CuAg2PCl6 (No. 146); SevenNet-0+D3(BJ) (machine-learned potential); V/N 30.8 Å³ per atom
Ga3AlPBi3 (Pmm2); WC; N(E) within ~0.2 eV of EF 0.073 states/eV per atom
C12H14Cl2P2O8 (No. 2); DFT-LDA; calculated VBM–CBM gap 3.09 eV
ZrMo4Se10 (P-3m1); r²SCAN+rVV10; mass per unit volume 6.585 g cm⁻³; avg. NN distance rNN 2.573 Å; cell parameter a 3.432 Å; lattice constant c 31.27 Å; average nearest-neighbor distance at the 6-coordinate Mo site 2.558 Å
Cs2PbF6 (No. 225); RS-DDH; calculated smallest direct gap 8.466 eV
ScRhSnAl4 (No. 123), under biaxial strain of -1% in the (100) plane; r²SCAN; V/N 17.6 Å³ per atom
CuNbO3 (No. 148); HSE; threshold energy for strong absorption (10 per micrometer) 2.452 eV; power reflection coefficient at 589 nm 28.67 %; refractive index at 589 nm 3.305; imaginary refractive index (589 nm) 0.001; refractive index at 193 nm 2.822; imaginary refractive index (193 nm) 0.854
FeCo2Ge (No. 123), under biaxial strain of +1.6% in the (001) plane; TM; magnetization M 1.38 Bohr magnetons per atom [expt.: unstrained FeCo2Ge (Fm-3m): saturation moment per atom 1.39 μB (at 4.2 or 5 K)]
ZrSnPtTe6 (No. 8); GGA-PBEsol; E_f -0.42 eV per atom
Mn4CoPtNi4 (P4/m), +3% biaxial strain in the (001) plane; HSE (remark: not the ground state); calculated VBM–CBM gap 0.00 eV
C6H8N8O8 (No. 12), P = 3 GPa; r²SCAN+D3(BJ); cell parameter a 11.48 Å; unit-cell edge length b 9.686 Å; lattice constant c 4.908 Å; mass per unit volume 2.109 g cm⁻³; avg. NN distance rNN 1.196 Å [expt.: C6H8N8O8 (C2/m): a = 12.194, b = 9.883, c = 5.213 Å (294 K, X-ray diffraction, on the paper's own axes)]
Pb3S2Se (No. 15); PET-OMAD-S (machine-learned potential) (remark: without LO-TO splitting); highest Γ-point phonon frequency 199 cm⁻¹
Re3Pt5 (No. 65); SevenNet-0 (machine-learned potential); E_f -0.07 eV per atom
InAl4P4Sb (No. 160); HSE; V/N 23.1 Å³ per atom
Li12As2BiP (No. 44); r²SCAN+D4; calculated VBM–CBM gap 0.69 eV
VHfS4 (No. 82), ferromagnetic configuration; r²SCAN; magnetization M 0.17 Bohr magnetons per atom
Nb4AgAlC2 (No. 187); TPSS; N(E) within ~0.2 eV of EF 0.477 states/eV per atom
Ti5NbCo6 (No. 71); HSE; V/N 12.8 Å³ per atom
SnGa4S7 (No. 7); optB86b-vdW; calculated VBM–CBM gap 2.26 eV [expt.: band gap 3.1 eV]
Hf5AlC2 (No. 187); r²SCAN; N(E) within ~0.2 eV of EF 0.353 states/eV per atom
BaCo2Ge (No. 194), P = 3 GPa; TM (remark: doubtful); magnetization M 0.67 Bohr magnetons per atom
ZnGeP2 (No. 160); rSCAN; N(E) within ~0.2 eV of EF 0.083 states/eV per atom
MgPb4SSe4 (No. 87), P = 1.5 GPa; HSE; calculated VBM–CBM gap 1.26 eV
Nb3SnC (Cmcm); GGA-PBEsol; E_f -0.44 eV per atom